According to r2SCAN+D4, Ag₄ICl₅ (#12) has a net magnetic moment μ of 0.0 μB per atom.
At the r2SCAN level, LiScRuGe (#216) shows a net magnetic moment μ of 0.0 μB per atom.
At the r2SCAN level, praseodymium oxytelluride (#139) shows a theoretical density of 6.71 g/cm^3 and a ΔE vs. competing phases of -186 meV atom⁻¹.
According to r2SCAN+rVV10, Ca3P2 (Pnma) has a net magnetic moment μ of 0.0 μB per atom.
At the r2SCAN level, Tm₃CuGeS₇ (#173) (non-spin-polarized) shows a compression modulus of 69 GPa.
According to r2SCAN, La₆PbSn (#225) has a net magnetic moment μ of 0.2 μB per atom.
At the r2SCAN+rVV10 with independent particles and HSE06's gap, at long wavelengths level, Li₃LuF₆ (#146) (gap: HSE06, wavelength: 589, thickness: 500) shows a static refractive index in the independent-particle approximation of 1.45 and a long-wavelength birefringence in the independent-particle approximation of 0.010.
At the r2SCAN level, KLiZnO₂ (#12) shows a net magnetic moment μ of 0.0 μB per atom.
According to a thermal average over PBEsol's bands (fitted to HSE06's, with spin-orbit coupling), RbBiS₂ (#166) has a valence-band conductivity effective mass based on HSE06 bands of 1.342 mₑ.
According to r2SCAN, SrLuCuTe₃ (#63) has a net magnetic moment μ of 0.0 μB per atom.
At the r2SCAN+rVV10 level, Li₂BaSiSe₄ (#121) shows an average volume per atom of 25 A^3/atom.
At the DFT (HSE06) level, TlCrS₂ (#160) (start: HSE06) shows a HSE06 band gap before the G0W0 quasiparticle correction of 0.36 eV.
At the r2SCAN level, tantalum monohydride (#66) shows a formation enthalpy of -0.2 eV per atom.
At the r2SCAN+rVV10 level, Sb₄O₅Br₂ (#14) shows a formation enthalpy of -1.3 eV per atom.
At the HSE06 level, CsCuS (#63) shows a formation enthalpy of -0.9 eV per atom.
According to r2SCAN+rVV10, averaged at 300 K, PtGeSe (P213) has a direction-averaged hole mass of 0.30 mₑ.
According to r2SCAN+rVV10, magnesium selenate (#63) has a net magnetic moment μ of 0.0 μB per atom.
At the r2SCAN level, K3Li2Au (P4/nmm) shows a bandwidth of hyperbolic dispersion of 0.00 eV, a C* of 8, a perceptual lightness L* of 92, an a* value of -1, a b* of 8 and a minimum plasma energy over polarizations of 3.90 eV.
According to linear response in PBEsol, ThRh₃ (#221) has an electron-phonon coupling constant λ of 0.31.
According to evGW0 from r2SCAN, BST50 (#25) has a minimum direct band gap (evGW0) of 4.48 eV. In experiments on BaSrTi2O6 (alloy, Pm-3m), the smallest direct gap is 3.96 eV (film, optical transmittance).
At the r2SCAN level, LiGe (#123) shows a bandwidth of hyperbolic dispersion of 1.34 eV, a C* of 16, a perceptual lightness L* of 93, an a* value of -3, a b* of 16 and a minimum plasma energy over polarizations of 7.03 eV.
According to r2SCAN, NaAsSe₂ (#15) has a theoretical density of 4.13 g/cm^3 and a crystal binding energy relative to isolated atoms of 2.89 eV per atom.
At the r2SCAN+rVV10 level, Al(N₃)Cl₂ (#2) shows a low-frequency dielectric constant of 6.
At the r2SCAN+D4 level, TiSiS₄ (#82) shows a theoretical density of 2.40 g/cm^3 and a ΔE vs. competing phases of 153 meV atom⁻¹.